DFT results

Crystal, Symmetry, System, measured, Method, Electron affinity [eV]
SnGe4Si, P3m1, "(11-20) surface plane, 6.2 Å film, hydrogen-capped", -, r2SCAN+D3(BJ)-ATM, 3.2
GeC, P6_3/mmc, "atomically thin sheet, 5 layers", -, HSE06, 4.1
ordered AlSe0.5S0.5, -, atomically thin sheet, -, PBE, 4.0
zinc blende ZnSe, -, "(110) surface plane, 11.8 Å film", "electron affinity 4.12 eV ((110) face, photoemission ionisation energy minus band gap)", HSE06, 3.2
CuI, P4/nmm, "sheet, 5 layers", CuI (F-43m): electron affinity 2.1 eV, PBE+D3(BJ), 3.0
cubic BP, -, "(110) surface plane, 6.4 Å film", -, PBE, 5.1
rhombohedral In2O3, -, "(10-11) surface plane, 9.2 Å film", In2O3 (Ia-3): electron affinity 4.5 eV, PBE, 5.7
ordered Mg0.5Zn0.5S, R3m, "(11-20) surface plane, 3.9 Å film", -, PBEsol, 3.2